DFT results

- FeRu (P4/mmm): MACE-MPA-0 (machine-learned potential) atomic volume 13 Å³ per atom
- TaNbBi2 (Imm2): GGA-PBEsol atomic volume 22 Å³ per atom
- GaP (I-4m2): GGA-PBE atomic volume 17 Å³ per atom [experiment: GaP (F-43m): volume 20.24 Å³/atom (diffraction)]
- ZnCd2F2Br4 (P4/mmm): r²SCAN atomic volume 28 Å³ per atom
- MgInAlO4 (R3m), -2.4% uniaxial strain along [0001]: SevenNet-l3i5 (machine-learned potential) atomic volume 11 Å³ per atom
- Sn3Si5 (R3m): PET-OMAD-S (machine-learned potential) atomic volume 25 Å³ per atom
- Ti2HfCN2 (Immm), (100) plane strained biaxially by -0.8%: GGA-PBEsol atomic volume 10 Å³ per atom
- Cs2HgBiF6 (Fm-3m), pressure: 1 GPa: PET-MAD-S 1.6 (machine-learned potential) atomic volume 22 Å³ per atom
- GaAl6P7 (Cm): r²SCAN atomic volume 21 Å³ per atom
- Ga5N2As3 (Imm2): r²SCAN atomic volume 18 Å³ per atom
- Mg2HfTiO6 (Fm-3m): AM05 atomic volume 12 Å³ per atom
- NiO (R-3m): GGA-PBEsol atomic volume 9 Å³ per atom [experiment: NiO (Fm-3m): volume 9.11 Å³/atom (diffraction)]
- IrPd3 (P-6m2), pressure: 4 GPa: PET-OMat-S (machine-learned potential) atomic volume 15 Å³ per atom
- c-BP, (110) plane strained biaxially by -1.2%: MACE-MPA-0 (machine-learned potential) atomic volume 11 Å³ per atom [experiment: unstrained BP (F-43m): volume 11.68 Å³/atom (diffraction)]
- CdPdO2 (P4/mmm): r²SCAN atomic volume 12 Å³ per atom
- L21 Cu2CoSn: r²SCAN (remark: doubtful: the run may have ended in a false, metastable or unconverged electronic or spin state) atomic volume 14 Å³ per atom
- Ba3CdNb2O9 (P-3m1): SevenNet-0 (machine-learned potential) atomic volume 15 Å³ per atom
- cotunnite-type BaF2: PET-OMAD-S (machine-learned potential) atomic volume 18 Å³ per atom [experiment: BaF2 (Fm-3m): volume 19.86 Å³/atom (diffraction)]
- ZrTiSe4 (P-4m2): r²SCAN atomic volume 23 Å³ per atom [experiment: ZrTiSe4 (P2/m): volume 23.13 Å³/atom (diffraction)]
- Nb2AsP (Cm), uniaxially strained by -1% along [001]: PET-OMat-S (machine-learned potential) atomic volume 17 Å³ per atom
- FePt3 (P4/mmm), (001) plane strained biaxially by +0.75%: GGA-PBEsol atomic volume 14 Å³ per atom [experiment: unstrained FePt3 (Pm-3m): volume 14.42 Å³/atom (diffraction)]
- YNbO4 (P21): PET-OMat-S (machine-learned potential) atomic volume 12 Å³ per atom [experiment: YNbO4 (C2/c): volume 12.22 Å³/atom (diffraction)]
- hexagonal BN, (0001) plane strained biaxially by -4.5%: GFN1-xTB (tight binding) atomic volume 8 Å³ per atom [experiment: unstrained BN (P63/mmc): volume 9.04 Å³/atom (diffraction)]
- In5P2As3 (Imm2), (010) plane strained biaxially by -0.75%: GFN1-xTB (tight binding) atomic volume 27 Å³ per atom
- CaIn2Te4 (I-4): GGA-PBEsol atomic volume 35 Å³ per atom
- Nb2WMoSi8 (Cmm2): PET-OMAD-S (machine-learned potential) atomic volume 14 Å³ per atom
- ZnAl2SnO6 (P-3m1): SevenNet-l3i5+D3(BJ) (machine-learned potential) atomic volume 11 Å³ per atom
- Rh5B4 (P63/mmc), uniaxially strained by +2% along [11-20]: GGA-PBEsol atomic volume 11 Å³ per atom [experiment: unstrained Rh5B4 (P63/mmc): volume 10.72 Å³/atom (diffraction)]
- anti-K2NiF4-type Ca4As2O: GGA-PBEsol atomic volume 22 Å³ per atom
- HfFeGe (P-62m), (10-10) plane strained biaxially by -1%: PET-MAD-S 1.6 (machine-learned potential) atomic volume 15 Å³ per atom
- In2Al3As5 (C2), -1% biaxial strain in the (001) plane: GGA-PBE atomic volume 25 Å³ per atom
- Sc2PCl3 (P4/mmm), uniaxially strained by +1.5% along [110]: GGA-PBEsol atomic volume 22 Å³ per atom